DFT results

With a search for surface states (r2SCAN), we obtain for Ag2HgSiSe4 in I-42m (remark: may differ on a face or cut of like energy; a narrow gap among heavy atoms, without spin-orbit coupling) a calculated extension of empty surface states into the gap from the conduction band edge of 0.00 eV, a calculated in-gap extent of occupied surface states above the bulk VBM of 0.00 eV and a calculated energy range of the band gap covered by surface states of 0.00 eV.
Calculations on Sr7NiRu8F48 in P1 with r²SCAN yield a calculated E<sub>g</sub> of 0.46 eV.
Calculations on BaCaSi (barium calcium silicide) in Pnma, #62 with G0W0@r2SCAN, before the exciton yield a calculated G0W0 band gap without excitonic effects of 0.73 eV.
With G0W0@r2SCAN, before the exciton, we obtain for Mg<sub>2</sub>TeO<sub>5</sub> in C2/c, #15 a calculated G0W0 band gap without excitonic effects of 5.60 eV.
Calculations on the (211) surface plane of Ho-Co-Ga compound Ho<sub>3</sub>Co<sub>4</sub>Ga<sub>4</sub> in I-43m, #217 (nonmagnetic calculation) with r²SCAN yield a specific surface energy of 1.67 J/m^2.
With r2SCAN+rVV10, we obtain for Sr<sub>2</sub>RuN<sub>2</sub> (strontium ruthenium nitride) in I4/mmm, #139 a bulk modulus of 77 GPa.
With r²SCAN, we obtain for Hf<sub>3</sub>FeN (hafnium iron nitride) in Cmcm, #63 a volume per atom of 15.5 A^3/atom.
With a fit to the RPA's screening (on r2SCAN's bands), we obtain for Rb<sub>4</sub>HgSe<sub>3</sub> (rubidium mercury selenide) in Cc, #9 an inverse range of the dielectric screening of 1.12 Å⁻¹.
Calculations on LuBi<sub>3</sub>O<sub>6</sub> (lutetium bismuth oxide) in R-3, #148 with HSE yield an optical dielectric constant of 4.67, a frequency of the softest optical mode at the Brillouin-zone center of 38 cm^-1 and a highest Γ-point phonon frequency including LO–TO splitting of 644 cm^-1.
Calculations on tetragonal TmCu2Ge2 in I4/mmm, no. 139 with r²SCAN (remark: 4f moments left out) yield a magnetization M of 0.00 μB per atom.
Calculations on KSrNb<sub>2</sub>O<sub>6</sub> (potassium strontium niobium oxide) in P4/mmm, #123 with r2SCAN+rVV10 yield an enthalpy of formation of -3.04 eV per atom.
Calculations on LiScSiO4 in Pnma with r2SCAN+rVV10, averaged at 300 K yield a mean hole effective mass m<sub>h</sub>* of 3.50 m₀.
With the study of a defect (r2SCAN, against HSE06's band edges, with one trapped carrier's self-interaction removed), we obtain for the K<sub>Ba</sub> defect in Ba<sub>3</sub>Te<sub>2</sub>O<sub>9</sub> in P6<sub>3</sub>/mmc, #194 an E<sub>f</sub>(defect) at E<sub>F</sub> = (E<sub>V</sub> + E<sub>C</sub>)/2 for the most favorable chemical potentials of 0.43 eV.
With r²SCAN, we obtain for the (310) surface of tetragonal Mn2B in I4/mcm a specific surface energy of 2.57 J/m^2.
Calculations on the Ti-Cu compound Ti<sub>5</sub>Cu in Cmmm, #65 with r²SCAN yield a mass per unit volume of 5.13 g/cm^3, an energy relative to competing phases of 82 meV/atom, a cohesive energy per atom of 4.53 eV per atom and a total density of states (TDOS) at E<sub>F</sub> of 0.76 per eV per atom.
With a hybrid's calculation of manganese's light (HSE06 ΔSCF on r2SCAN+U's structure, scaled to measurement), we obtain for sphalerite (zinc monosulfide) an E<sub>em</sub>(Mn²⁺) of 2.16 eV.
Calculations on Tl2HgSiSe4 in I-42m with HSE yield a calculated minimum vertical gap between the valence and conduction bands of 1.32 eV and a calculated band gap in the presence of spin-orbit coupling of 1.10 eV.
With r²SCAN, we obtain for the (10-13) surface of Zr2NbB6 in P6/mmm a molecular H<sub>2</sub> adsorption energy (DFT, r2SCAN) of -0.37 eV.
With r2SCAN with spin-orbit coupling, we obtain for silicon(IV) selenide in P2<sub>1</sub>/c, #14 a VB-edge spin splitting Δ<sub>v</sub> from r2SCAN of 0.000 meV, a VBM k-linear spin-splitting strength (r2SCAN+SOC) of 0.00 eV Å, a relative weight of the Rashba component in the r2SCAN valence-band-edge spin texture of 0.00 %, a CBM spin splitting (r2SCAN) of 0.000 meV and a CBM k-linear spin-splitting strength (r2SCAN+SOC) of 0.00 eV Å.
With HSE, we obtain for MgSeO3 in Pnma a calculated E<sub>g</sub> of 5.68 eV.
Calculations on BaGe4O9 in P321 with an optimally tuned hybrid (PBE-based, with a spin-orbit correction) yield a calculated energy difference ΔE<sub>g</sub> between the smallest direct and fundamental band gaps using the optimally tuned (OT) hybrid of 0.00 eV.
Calculations on A-type dysprosium sesquioxide(0001) surface with r²SCAN yield a specific surface energy of 0.99 J/m^2.
Calculations on Hf3TiO8 in P-1 with HSE yield a calculated E<sub>g</sub> of 4.59 eV.
With GGA-PBEsol, we obtain for the (111) surface plane of Ti<sub>2</sub>CuSb<sub>3</sub> (titanium copper antimonide) in P-4m2, #115 a vacuum work function of 4.43 eV.